Computed values

Formula, Space group, System, Theory, Remark, Calculated band gap [eV], measured
hcp Ru, -, "(10-10) slab, 4.6 Å thick layer", DFT (PBEsol), -, 0.00, "bulk Ru (P63/mmc): band gap = 0 eV (a metal, no gap)"
YSb, -, "(001) slab, approximately 9 Å thick, with La on the outermost Y sites", HSE06 hybrid DFT, "doubtful: the step to a band edge, which was taken from another method's bands, may not hold here", 0.00, -
rock-salt PbTe, -, -, PW91, -, 0.79, "band gap = 0.19 eV (rock salt, 4 K, earlier experiment)"
ordered PdGe0.5Si0.5, No. 4, "(001) slab, 5.4 Å thick layer", DFT (PBE), -, 0.00, -
B1 BaSe, -, "(001) slab, 9.8 Å thick layer", HSE06@PBE, -, 2.77, "bulk BaSe (NaCl structure, Fm-3m): band gap = 3.42 eV (2 K, indirect, X-Gamma)"
TaVO5, No. 11, "(010) slab, 3.7 Å thick layer", DFT (PBEsol), -, 1.89, -
MgZn3O4, R-3m, "(11-20) surface, 7.6 Å film", HSE03, "doubtful: the step to a band edge, which was taken from another method's bands, may not hold here", 1.40, "MgZn3O4 (alloy, P63mc): band gap = 3.83 eV (film, optical absorption)"
MgMnGe, P4/nmm, "(100) surface, 9.7 Å film", RPBE, -, 0.00, -
ordered Ta0.5Nb1.5O5, No. 8, -, PBE0+D3(BJ)-ATM, -, 3.74, -
HfSnO4, Cmmm, -, r2SCAN meta-GGA, -, 3.02, -
ordered Al0.5Ga0.5N, No. 123, -, GW (G₀W₀@PBE), -, 2.39, -
MgAgAs-type LuAuSn, -, "(110) slab, 11.8 Å thick layer", vdW-DF-C09, -, 0.00, -
SnO2, No. 154, "(0001) slab, 6.4 Å thick layer", HSE06@PBE, -, 2.86, "bulk SnO2 (P42/mnm): band gap = 3.6 eV (300 K, optical)"
Ga2NP, No. 31, -, HSE06 hybrid DFT, -, 0.33, -
ordered NaTa0.5Nb0.5O3, No. 5, -, DFT (PBEsol), -, 3.91, -
SnMgO2, No. 39, -, HSE06@PBE, -, 1.78, -
ordered Sn0.25Si0.75, No. 156, "(11-20) slab, 6.1 Å thick hydrogen-passivated film", DFT (PBE), -, 1.98, -
CoZnAsBr, No. 160, "(11-20) slab, 3.5 Å thick layer", DFT (PBEsol), -, 0.00, -
tetragonal SiS2, No. 122, "(110) slab, 7.6 Å thick layer", PBE0@PBE, -, 4.15, -
NaAgClBr, R3m, "(11-20) surface, 8.1 Å film", HSE06@PBE, -, 3.74, -
CaMg2Sb2, No. 164, "(0001) slab, 7.5 Å thick layer", HSE06@PBE, -, 2.21, -
MgCd2O3, No. 164, "(10-10) slab, 5.6 Å thick layer", DFT (PBEsol), -, 0.72, -
Ga3P2As, No. 44, -, HSE06@PBE, -, 2.08, -
MoN, No. 194, "(11-20) slab, 7.2 Å thick layer", DFT (PBE), -, 0.00, "bulk MoN (P63mc): band gap = 0 eV (a metal, no gap)"